{"compound": "hexagonal MgTi4InN2", "space_group": "P-6m2", "method": "PET-MAD-S 1.6 (machine-learned potential)", "energy of formation [eV/atom]": -1.15}
{"compound": "Sc3Co6Cd2In", "space_group": "C2/m", "method": "r2SCAN", "density of states within about 0.4 eV of the Fermi level [states/eV per atom]": 0.665, "spin polarisation near the Fermi level [%]": -40.39, "highest zone-centre vibration of the computed cell [cm⁻¹]": 253.5, "largest spin moment on one atom [μB]": 1.473}
{"compound": "NbCoPdSi2", "space_group": "I-4m2", "method": "HSE06", "net moment [μB/atom]": 0.41}
{"compound": "tetragonal BaCd2PtSi", "space_group": "I4mm", "method": "HSE06", "computed band gap [eV]": 0.00}
{"compound": "RbKZnSn", "space_group": "P21/m", "system": "+1.2% biaxial strain in the (001) plane", "method": "PBEsol", "lowest optical phonon at the zone centre (negative if imaginary) [cm⁻¹]": 43.12}
{"compound": "zinc-blende beryllium sulfide", "system": "+2% biaxial strain in the (110) plane", "method": "WC", "volume [Å³/atom]": 14.7}
{"compound": "tetragonal Cs2ZrBr5I", "space_group": "I4mm", "system": "+1.6% biaxial strain in the (100) plane", "method": "SevenNet-l3i5 (machine-learned potential)", "volume [Å³/atom]": 41.7}
{"compound": "tetragonal NaAu2Cl3", "space_group": "I4/mmm", "method": "PET-OMat-S (machine-learned potential)", "remark": "doubtful: it relaxed to a cell whose proportions differ from the given one's by over 8%", "shear modulus (Hill average) [GPa]": 5.24, "Young's modulus (Hill average) [GPa]": 13.91, "elastic constant C11 [GPa]": 4.67, "elastic constant C12 [GPa]": 3.85, "elastic constant C13 [GPa]": 11.46, "elastic constant C33 [GPa]": 144.7}
{"compound": "tetragonal Zn2SnTe4", "space_group": "I-4", "method": "r2SCAN", "computed smallest direct gap [eV]": 0.806}
{"compound": "rhombohedral SrScInSnO6", "space_group": "R3", "method": "GW (G₀W₀@r²SCAN)", "computed band gap [eV]": 4.35}
{"compound": "tetragonal BeZn3Te4", "space_group": "P-4m2", "system": "-2.4% biaxial strain in the (100) plane", "method": "OFR2", "energy relative to the unstrained cell [meV/atom]": 12.15, "mean in-plane stress, positive in tension [GPa]": -2.668}
{"compound": "orthorhombic W2IrPt", "space_group": "Cmmm", "method": "WC", "density of states within about 0.2 eV of the Fermi level [states/eV per atom]": 0.601, "mean Fermi velocity [10⁵ m/s]": 4.741}
{"compound": "BaPbSO6", "space_group": "P312", "method": "TASK", "remark": "doubtful", "hole mass (harmonic mean over directions) [m_e]": 4.850}
{"compound": "orthorhombic Fr2CuAgO4", "space_group": "Amm2", "system": "+3% uniaxial strain along [100], other dimensions held", "method": "PBEsol", "energy relative to the unstrained cell [meV/atom]": 8.396, "uniaxial stress, positive in tension [GPa]": 3.758}
{"compound": "orthorhombic SmNi2P2", "space_group": "Fmmm", "method": "HSE03", "net moment [μB/atom]": 0.00}
{"compound": "hexagonal KBeSb", "space_group": "P-6m2", "method": "HSE06", "computed smallest direct gap [eV]": 1.731, "hole mass (harmonic mean over directions) [m_e]": 0.302, "shear modulus (Hill average) [GPa]": 24.12, "Young's modulus (Hill average) [GPa]": 58.29, "elastic constant C11 [GPa]": 102.8, "elastic constant C12 [GPa]": 24.98}
{"compound": "trigonal CdS (cadmium sulfide)", "space_group": "P3_221", "expt.": "CdS (P63mc): electron mobility 265 cm²/(V s) (in the basal plane, 295 K, drift mobility, time of flight), electron mobility 0.034 m²/(V s) (300 K, pure); CdS (wurtzite, P63mc): electron mobility 340 cm²/(V s)", "method": "PBEsol on HSE06 bands + SOC", "electron mobility at 300 K (mean over directions) [cm²/(V s)]": 247.2, "electron mobility at 300 K (in the basal plane) [cm²/(V s)]": 238.2, "electron mobility at 300 K (along c) [cm²/(V s)]": 265.1}
{"compound": "tetragonal Ta3PdZn2", "space_group": "P4/mmm", "method": "PBEsol", "bulk modulus [GPa]": 190}
{"compound": "tetragonal Y4NS3", "space_group": "I4/mmm", "method": "HSE12s", "volume [Å³/atom]": 19.4}
{"compound": "Sc2InYN4", "space_group": "P2/m", "method": "PBEsol", "energy of formation [eV/atom]": -1.45}
{"compound": "GaAl2P3", "space_group": "I-4m2", "method": "PBEsol", "remark": "without LO-TO splitting", "top optical phonon [cm-1]": 448}
{"compound": "cubic zinc sulfide", "system": "-3% biaxial strain in the (111) plane", "expt.": "unstrained ZnS (cubic, F-43m): a = 5.41 Å (300 K); unstrained ZnS (sphalerite, F-43m): density 4.079 g/cm³", "method": "r2SCAN", "lattice constant a [Å]": 5.315, "density [g/cm³]": 4.317, "mean distance to the nearest neighbour [Å]": 2.297, "shortest distance from S to its first shell of neighbours [Å]": 2.297, "longest distance from S to its first shell of neighbours [Å]": 2.318, "strain normal to the (111) plane [%]": 1.942}
{"compound": "tetragonal AgAlSnS4", "space_group": "I-4", "method": "LDA", "bulk modulus [GPa]": 40}
{"compound": "tetragonal NbV2Pd3", "space_group": "P4/mmm", "method": "RPA@r²SCAN", "energy of formation [eV/atom]": -0.26}